At the r2SCAN level, a freestanding sheet of SnGeBi$_{4}$Se$_{8}$ (biaxial in-plane strain ε = +0.5%) (remark: doubtful: the gap is so narrow that the bands may be crossed or inverted) shows a computed direct gap E$_{g}$,dir of 0.332 eV.
At the r²SCAN+rVV10 level, SrPbTi2O6 in P4/mmm (-3% biaxial strain in the (001) plane) shows an average volume per atom of 11.5 Å³/atom.
According to LDA, Pd$_{2}$AuHg in Fm-3m, No. 225 has a formation energy of -0.19 eV per atom.
According to r2SCAN, Al$_{3}$B$_{5}$N$_{8}$ in Pmm2, No. 25 (pressurized to 1 GPa) has an effective mass of electrons of 0.70 mₑ.
At the PBE level, Ca$_{2}$SO in P4/mmm, No. 123 shows a hole eff. mass (directional harmonic avg.) of 0.764 mₑ.
At the r2SCAN level, OsFe$_{3}$B$_{4}$ in Pm, No. 6 shows a computed band gap E$_{g}$ of 0.00 eV.
At the HSE06 level, cubic SrTiO3 in Pm-3m (+1.6% uniaxial strain along [110]) shows a computed direct gap E$_{g}$,dir of 3.518 eV. Measurements on unstrained SrTiO3 (cubic perovskite, Pm-3m) find a smallest direct gap of 3.77 eV (single crystal, 300 K, spectroscopic ellipsometry).
According to PBEsol, ZrSnS$_{2}$Se$_{2}$ in C2, No. 5 (-3% strain applied along the [010] axis) (remark: doubtful: it relaxed to a cell whose proportions differ from the given one's by over 8%) has an average volume per atom of 29.5 Å³/atom.
At the PET-OMat-S (machine-learned potential) level, PbMgS$_{2}$ in P3m1, No. 156 shows an elastic constant C$_{11}$ of 51.97 GPa, an elastic constant C$_{12}$ of 27.67 GPa, an elastic constant C$_{13}$ of 28.48 GPa, an elastic constant C$_{33}$ of 60.94 GPa and an elastic constant C$_{44}$ of -9.59 GPa.
According to PBE, TaNbC in P2$_{1}$/m, No. 11 has a computed band gap E$_{g}$ of 0.00 eV.
At the PBEsol level, Ca$_{2}$ScNbO$_{6}$ in P4/mmm, No. 123 (pressurized to 3 GPa) shows a unit-cell edge length a of 3.963 Å, a length of lattice vector c of 7.976 Å, a density of 4.163 g/cm³, an avg. NN distance r$_{NN}$ of 2.088 Å, a minimum first-shell distance around Sc of 1.981 Å and a maximum distance from Sc to its first-shell neighbors of 2.060 Å.
At the PBE+D3(BJ) level, AsTaF$_{8}$ in Cmmm, No. 65 (pressurized to 1 GPa) (remark: doubtful) shows a hole eff. mass (directional harmonic avg.) of 2.484 mₑ.